Calculated properties

In the lab, As2Se3 (amorphous) shows an optical gap of 1.73 eV (300 K, bulk glass). With HSE06@PBE, we obtain for arsenic(III) selenide (As2Se3) (C2/m) a computed band gap of 0.95 eV.
Calculations on dihafnium sulfide (Hf2S) (P63/mmc) (at 12 GPa) with r2SCAN meta-GGA yield a computed band gap of 0.00 eV.
Calculations on In4AlSb5 (I-4) with PW91 yield a computed band gap of 0.00 eV.
With PBEsol0, we obtain for WZrLi2O6 (R3) a computed band gap of 5.13 eV.
Calculations on ScSi2TaO8 (I-4m2) (-2% uniaxial strain along [001]) with HSE06 hybrid DFT yield a computed band gap of 5.25 eV.
With GLLB-SC, we obtain for thortveitite-type indium pyrosilicate (at 5 GPa) a computed band gap of 5.48 eV.
As measured, Al0.5In0.5N (alloy, wurtzite, P63mc) has an optical gap of 2.56 eV (film, sputtered on sapphire, degenerate n-type 10^20-10^21 cm-3, Burstein-Moss shifted). Calculations on AlInN2 (P3m1) with HSE06@PBE yield a computed band gap of 1.78 eV.
With DFT (PBE), we obtain for yttrium monoaluminate (YAlO3) (R-3c) a computed band gap of 5.04 eV.
With MS2, we obtain for CrAgSeTe (R3m) (-1.5% biaxial strain in the (0001) plane) a computed band gap of 0.26 eV.
With DFT-LDA, we obtain for Mg2GaVP4 (I-4) (+2% biaxial strain in the (100) plane) a computed band gap of 0.00 eV.
Calculations on MoW2O9 (Cmmm) (+2% biaxial strain in the (010) plane, other dimensions held) with HSE06@PBE yield a computed band gap of 1.79 eV.
Calculations on AuKBrI (R3m) (at 1.5 GPa) with DFT (PBE) (remark: doubtful: the gap is so narrow that the bands may be crossed or inverted) yield a computed band gap of 0.10 eV.
With HSE06@PBE, we obtain for Al5GaAs6 (Pm) a computed band gap of 2.07 eV.
In experiments on SiO2 (P3121), the band gap is 9.0 eV (quartz, approximate). With GW (G0W0@PBEsol), we obtain for α-quartz SiO2 (P3121) a computed band gap of 8.60 eV.
With PBE0@PBE, we obtain for SnGeSi6 (P-42m) (at 1 GPa) a computed band gap of 1.24 eV.
When unstrained Mg3P2 (Ia-3) is measured, the band gap is 1.6 eV (approximate value). Calculations on trimagnesium diphosphide (Mg3P2) (Pn-3m) (-0.75% biaxial strain in the (111) plane) with HSE06@PBE yield a computed band gap of 1.76 eV.
Calculations on Ta2LuYO8 (C2) (+2.4% biaxial strain in the (001) plane, other dimensions held) with HSE06@PBE yield a computed band gap of 6.07 eV.
Calculations on Nb2TiN3 (P-3m1) with LDA (VWN) yield a computed band gap of 0.00 eV.
With DFT-LDA, we obtain for MnMoP2Br2 (P-6m2) (on the lattice of MoReP2Br2) a computed band gap of 0.00 eV.
Calculations on MoCrTi4N6 (C2/m) with HSE06 hybrid DFT yield a computed band gap of 0.00 eV.
In experiments on NbP (I41md), the band gap is 0 eV (a metal, no gap). Calculations on niobium monophosphide (NbP) (F-43m) with HSEsol yield a computed band gap of 0.00 eV.
Calculations on Al8Te3Se3S2 (Pm) (on the lattice of Ga8Te3Se3S2) with HSE06@PBE yield a computed band gap of 1.31 eV.
With RPBE+D3, we obtain for InBP2 (P-4m2) a computed band gap of 0.20 eV.
Calculations on WMoS2Te2 (P-6m2) (at 6 GPa) with DFT (PBE) (remark: doubtful: the gap is so narrow that the bands may be crossed or inverted) yield a computed band gap of 0.03 eV.